Computed values

Li10Ga2SeS7 [P-1], middle pair by PET-MAD-S 1.6+D3(BJ) (machine-learned potential) => defect pairing energy (negative when pairing is favourable) -0.011 eV
(110)-oriented HfFe2F8 surface [I-42m], 7.0 Å film by r²SCAN+rVV10 => VBM depth below vacuum 5.67 eV
AlPdSr2 [R3m] by r2SCAN meta-GGA => DOS near EF (about ±0.2 eV) 0.811 states/eV per atom, average band velocity magnitude at EF 4.100 10⁵ m/s
(101)-oriented Zn5Sc4Ca surface [P4/mmm], 13.2 Å film by DFT (PBEsol) => work function 3.46 eV
(11-20)-oriented ZnLiNaTe2 surface [P3m1], 8.8 Å film by HSE06 hybrid DFT => mean nearest-neighbour distance 2.727 angstrom, separation of the film's two opposite outermost atomic planes 7.266 angstrom, smallest interatomic separation 2.553 angstrom
Ca2Ag [I4/mmm], (100) surface, 7.3 Å film by HISS => calculated electronic band gap 0.00 eV
W5NbTa2 [P-4m2], Sc atom occupying a Nb lattice site (ScNb), 1 in 4 by DFT (PBEsol) => DOS near EF (about ±0.4 eV) 0.625 states/eV per atom
Na15Rb2CsAs6 [P31m] by M11 => median photon energy hν for optical transitions 7.811 eV
In2Sc2Y2O [I4/mmm] by SCAN (remark: doubtful: it includes the strain energy of another functional's geometry) => formation energy per atom -1.46 eV atom⁻¹
WTi2 [I4/mmm], neutral W vacancy (VW), 27-atom cell by r2SCAN meta-GGA => mean outward NN displacement Δr around the defect -0.075 angstrom, largest displacement magnitude among host-lattice atoms 0.099 angstrom
GaHfSc2, slab cut parallel to the (110) plane, about 9 Å thick (on the ordered crystal's own axes), with Al for the outermost Ga by HSE06 hybrid DFT => DOS near EF (about ±0.2 eV) 0.843 states/eV per atom
(110)-oriented Pd5MnMg4 surface [P4/mmm], 8.5 Å film by HSE12s (remark: not the ground state) => work function 3.96 eV
Ca3Y [P4/nmm], (100) surface, 9.4 Å film by HSE06 hybrid DFT (remark: doubtful: it includes the strain energy of another functional's geometry) => surface energy per unit area 0.63 J m⁻²
Sc2InS [R-3m] by r2SCAN meta-GGA => DOS near EF (about ±0.4 eV) 0.468 states/eV per atom
V12Al3Ge [Pmmm] by optB88-vdW => DOS near EF (about ±0.4 eV) 1.378 states/eV per atom
(010)-oriented TaYN2 surface [Pnma], 8.0 Å film by r2SCAN meta-GGA => DOS near EF (about ±0.2 eV) 0.360 states/eV per atom
Ti5In2Bi [I4/mmm], (100) surface, 6.3 Å film by DFT (PBEsol) => work function 4.11 eV
Ag2FeLa5 [Pbam] by DFT (PBEsol) => calculated electronic band gap 0.00 eV
LaAu2ZnGa2 [P-3m1], (11-20) surface, 6.6 Å film by DFT (PBEsol) => DOS near EF (about ±0.2 eV) 0.723 states/eV per atom
SnCuAsS4 [Imma], neutral antisite As on the Sn sublattice (AsSn), 28-atom cell by HSE06 hybrid DFT => calculated largest spacing between adjacent energy levels near the Fermi level 0.672 eV, calculated electronic gap between occupied and empty levels 0.000 eV
Rb3K3Cd6As5P [P31m] by PET-OMat-S (machine-learned potential) => volume 32.2 A^3/atom
Cu2La [I4_1/amd] by HSE06 hybrid DFT => DOS near EF (about ±0.2 eV) 0.536 states/eV per atom
Zr4NbPd3 [P4/mmm] by DFT (PBEsol) => calculated electronic band gap 0.00 eV
Pt4Zr3Si4 [C2/m], Al atom occupying a Si lattice site (AlSi) (next to 6 Pt and 3 Zr), 1 in 12 by HSEsol => DOS near EF (about ±0.4 eV) 0.243 states/eV per atom
Ag2SrGeS4 [I222] by DFT (PBEsol) => volume 21.7 A^3/atom
(100)-oriented Ni5Rh4 surface [I4/mmm], 11.6 Å film by HSE06 hybrid DFT (remark: doubtful: it includes the strain energy of another functional's geometry) => surface energy per unit area 1.85 J m⁻²
AlFe2Mn [F-43m] by r2SCAN meta-GGA (remark: doubtful: the cell may not be fully relaxed) => unit-cell edge length a 5.852 angstrom
Al4Co2TaTi [Pmm2], neutral Ti vacancy (VTi), 32-atom cell, from the pure elements by r²SCAN+rVV10 => E_form 3.71 eV
LiNbO3-type MgTiO3 [R3c] by rigid-ion Morse (force field) (remark: without LO-TO splitting) => highest-frequency Γ mode without LO–TO splitting 822 1/cm [measured: MgTiO3 (R-3): highest zone-centre phonon = 714 cm⁻¹ (powder, 293 K, Raman spectroscopy)]
RhTlFr2F6 [Fm-3m] by DFT (PBEsol) => calculated electronic band gap 1.85 eV
Nb15Ta [Cmmm], neutral Nb vacancy (VNb) (site 3 of 7), 32-atom cell, Nb-rich by HSE06 hybrid DFT (remark: doubtful: it includes the strain energy of another functional's geometry) => E_form 3.08 eV
(010)-oriented HgPbBaO2Br2 surface [Cm], 10.3 Å film by MACE-MPA-0+D3(BJ) (machine-learned potential) => surface energy per unit area 0.53 J m⁻²